Computed values

Pt$_{2}$TiO$_{6}$ (C2/m, no. 12) by r²SCAN → shear modulus 60 GPa, Young's modulus 161 GPa
low-temperature 2H-barium manganese trioxide by r2SCAN+U → shear modulus 34 GPa, Young's modulus 88 GPa
Ru5Si3 (Pbam) by r²SCAN → shear modulus 123 GPa, Young's modulus 320 GPa
beryllium aluminium oxide (BeAl$_{2}$O$_{4}$) (Fd$\bar{3}$m, no. 227) by r²SCAN → shear modulus 167 GPa, Young's modulus 402 GPa [experiment: BeAl2O4 (Pnma): shear modulus = 160 GPa (single crystal, aggregate average of measured single-crystal elastic constants); BeAl2O4 (chrysoberyl, Pnma): Young's modulus = 470 GPa (single crystal, approximate value)]